Computed values

We ran PBEsol+D3(BJ) on the Zn3HgS4 (010) surface (space group Cm) (film thickness 9.6 Å) and found that its E_vac − E_VBM is 5.97 eV. When the hcp aluminum (10-10) surface (space group P63/mmc) (film thickness 9.8 Å) is calculated with PBEsol, the mean nearest-neighbor separation is 2.808 Å, the film thickness measured between the outermost atomic centers is 8.017 Å and the shortest interatomic distance is 2.801 Å. When the (001) surface plane of baddeleyite (zirconium dioxide) (film thickness 10.4 Å) is calculated with PBEsol, the electron affinity χ is 3.50 eV. When ZrO2 (phase not stated) is measured, the electron affinity is 2.5 eV. When bromine incorporated on the sulfur sublattice (3-fold site) in AlMo4S8 (space group I-4m2) (1 out of 16) is calculated with r2SCAN, the lattice parameter a is 6.931 Å, the c lattice constant is 9.802 Å, the ⟨dNN⟩ (dopant site, 3-fold coordination) is 2.487 Å and the volumetric strain based on volume per atom is 0.733 %. We ran PBE on NiIrSi2 (space group Pmc21) and found that its V/N is 13.4 Å3/atom. We ran r2SCAN on niobium incorporated on the tantalum sublattice (site 1 of 2) in MoWTa2Si8 (space group Cmm2) (dopant: Nb, 25%) and found that its lattice parameter a is 4.593 Å, its cell length b is 7.967 Å, its c lattice constant is 9.160 Å, its ⟨dNN⟩ (dopant site, 10-fold coordination) is 2.655 Å and its volumetric strain based on volume per atom is 0.062 %. We ran PBEsol on a freestanding sheet of MoWSe4 and found that its electron affinity χ is 3.69 eV. We ran PBEsol+D3(BJ) on a sheet of gamma-GaSe (space group R3m) (2 layers) and found that its E_vac − E_VBM is 5.29 eV. In experiments on GaSe (P-6m2), the ionisation energy is 5.4 eV (ultraviolet photoemission in ultrahigh vacuum). When neutral antisite potassium on the magnesium sublattice in MgK6O4 (space group P63mc) (44 atoms per supercell) is calculated with optB88-vdW, the net spin magnetic moment per cell is 0.964 μ_B and the highest spin magnetic moment among all atomic sites is 0.211 μ_B. We ran LDA on a freestanding sheet of ReMoS4 (space group Pm) (1L nanosheet) and found that its average DOS within approximately ±0.2 eV of the Fermi level is 0.519 states/eV per atom. We ran PBEsol on Ta7HfC5 (space group R3m) and found that its formation energy from the elements is -0.66 eV/atom. When ZnNi2O4 (space group Fd-3m) is calculated with r2SCAN (remark: doubtful: it includes the strain energy of another functional's geometry), the formation energy from the elements is -1.26 eV/atom.